Calculated properties

Q: What does LDA (VWN) give for Pd2Ni4ZnCd5 (space group I4/mmm) (at 3 GPa)?
A: The theoretical band gap is 0.00 eV.

Q: What does HSEsol+SOC give for Ga₂In₂Ba (space group I4/mmm) (at p = 6 GPa)?
A: The lowest zone-centre optic mode frequency (negative when imaginary) is 28.28 1/cm.

Q: What does HSE06 give for ScSbNi₂O₆ (space group R3) (remark: not the ground state; without LO-TO splitting)?
A: The highest Γ-point phonon frequency is 727 1/cm.
Measurements on it find a highest zone-centre phonon of 723 cm⁻¹ (polycrystal, unpolarised Raman).

Q: What does r2SCAN give for pyrite-type GeN₂ (at p = 5 GPa)?
A: The ε_s is 14.2.

Q: What does r2SCAN give for InAlCa (space group I4/mmm)?
A: The average DOS within approximately ±0.2 eV of the Fermi level is 0.464 states/eV per atom, the directionally averaged bare plasma frequency is 4.767 eV, the Drude plasma frequency for light polarized in the basal plane is 5.208 eV, the intraband plasma frequency ω_p (E ∥ c) is 3.731 eV, the ⟨ρλ⟩ (orientational average) is 16.34 10⁻¹⁶ Ω m² and the ρλ perpendicular to the c-axis is 13.96 10⁻¹⁶ Ω m².

Task: estimate the rVV10 result for Ta3S2 (space group I4/mmm).
Answer: lowest zone-centre optic mode frequency (negative when imaginary) 60.75 1/cm

Q: What does r2SCAN give for Pd₃ZrB (space group Pm3̄m)?
A: The average DOS within approximately ±0.2 eV of the Fermi level is 0.887 states/eV per atom.

Q: What does r2SCAN give for Ni₂Ti (space group Fd3̄m)?
A: The cell volume per atom is 12.2 Å³ per atom.

Task: estimate the PBEsol result for Al₃CuTa₂ (space group R3̄m).
Answer: arithmetic mean of the Voigt and Reuss shear moduli 128.6 GPa, E_Hill 309.0 GPa, stiffness matrix element C11 333.7 GPa, stiffness matrix element C12 77.96 GPa, stiffness matrix element C13 89.80 GPa and stiffness matrix element C33 373.3 GPa

Q: What does r2SCAN give for VPdS2 (space group P-6m2)?
A: The formation energy per atom is -0.85 eV/atom.

Task: estimate the r2SCAN result for B2AsN (space group P-4m2) (+1.5% biaxial strain in the (001) plane, other dimensions held) (remark: without LO-TO splitting).
Answer: highest Γ-point phonon frequency 846 1/cm

Task: estimate the r2SCAN+D3(BJ) result for SbAs₃O₄F₄ (space group P1).
Answer: conduction-band effective mass 1.37 m_e

Q: What does BEEF-vdW give for MgO (space group P3m1) (on the lattice of ZnO)?
A: The theoretical E_g (direct) is 3.522 eV.
Measurements on unstrained MgO (rock-salt, Fm-3m) find a band gap of 7.8 eV (approximate).

Task: estimate the WC result for BaSr (space group P63/mmc).
Answer: cell volume per atom 55.2 Å³ per atom

Task: estimate the PET-OMAD-S+D3(BJ) (machine-learned potential) result for CO₂ (space group R3̄c).
Answer: lowest zone-centre optic mode frequency (negative when imaginary) 27.02 1/cm

Q: What does r2SCAN give for ScMgNO (space group Pmma)?
A: The ε_s is 14.6.

Task: estimate the LDA result for Zr2GeAsTe2 (space group P-4m2).
Answer: cell volume per atom 21.0 Å³ per atom

Task: estimate the HSE06 result for ZnKSO₄F (space group C2/c).
Answer: cell volume per atom 13.4 Å³ per atom

Q: What does HSE06 give for InSc₃N₄ (space group I4/mmm) (at p = 4.5 GPa)?
A: The theoretical band gap is 1.58 eV.

Task: estimate the optPBE-vdW result for In₅PdCa (space group P4/mmm).
Answer: cell volume per atom 25.0 Å³ per atom

Q: What does CAM-B3LYP give for Mg₄BrClI₆ (space group Cm) (remark: doubtful: it includes the strain energy of another functional's geometry)?
A: The alloy formation enthalpy from the Pm parent compounds Mg₂BrI₃ and Mg₂ClI₃ is -0.063 meV/atom.

Task: estimate the MVS result for HgCd₂Mg₃S₆ (space group P3m1).
Answer: hole effective mass (harmonic mean over directions) 0.621 m_e

Q: What does LAK give for Pt6Al2B (space group Fm-3m) (remark: doubtful: it includes the strain energy of another functional's geometry)?
A: The formation energy per atom is -0.54 eV/atom.

Task: estimate the SOGGA result for LaZnSbN (space group R3m).
Answer: average DOS within approximately ±0.2 eV of the Fermi level 0.375 states/eV per atom and average electron speed at the Fermi level 5.298 10⁵ m/s

Q: What does PBEsol give for B11 AgTi (space group P4/nmm)?
A: The lowest zone-centre optic mode frequency (negative when imaginary) is 97.67 1/cm.

Task: estimate the r2SCAN result for FeMnBaP₂ (space group I4̄m2) (remark: doubtful: the cells may be in different spin or electronic states, so their differences needn't come from the stated change).
Answer: cell volume per atom 20.2 Å³ per atom

Task: estimate the r2SCAN result for Pd₃LiCa₈ (space group P422).
Answer: theoretical band gap 0.00 eV

Task: estimate the HSE06+D3(BJ) result for GaSbOS₂ (space group P4/nmm).
Answer: formation energy per atom -0.62 eV/atom

Task: estimate the PET-OMat-S (machine-learned potential) result for Nb₄TiTaSi₄ (space group P4/m).
Answer: arithmetic mean of the Voigt and Reuss shear moduli 111.1 GPa, E_Hill 277.8 GPa, highest zone-center phonon frequency of the computed cell 458.0 1/cm, alloy formation enthalpy from the P4/mbm parent compounds TiNb₂Si₂ and TaNb₂Si₂ -2.588 meV/atom, Voigt-Reuss-Hill Poisson ratio ν_VRH 0.250 and aggregate compressional wave velocity V_P 6.686 km/s

Q: What does r2SCAN give for Lu₆N₃S₂O (space group C2/m)?
A: The mass per unit volume is 10.71 g cm⁻³, the average nearest-neighbour interatomic distance is 2.392 Å, the lattice parameter along the a axis is 6.004 Å, the lattice constant b is 10.38 Å, the unit-cell edge length c is 6.156 Å and the lattice angle β of the conventional cell is 108.8 degrees.

Q: What does rev-vdW-DF2 give for Hf₄ON (space group Cmmm)?
A: The theoretical band gap is 0.00 eV.

Q: What does r2SCAN give for ZnHg₂Cd₂Se₅ (space group R3m)?
A: The lattice parameter along the a axis is 4.280 Å, the unit-cell edge length c is 52.69 Å, the mass per unit volume is 6.475 g cm⁻³, the average nearest-neighbour interatomic distance is 2.599 Å, the d_min(Hg–first shell) is 2.653 Å and the maximum distance from Hg to its first-shell neighbors is 2.661 Å.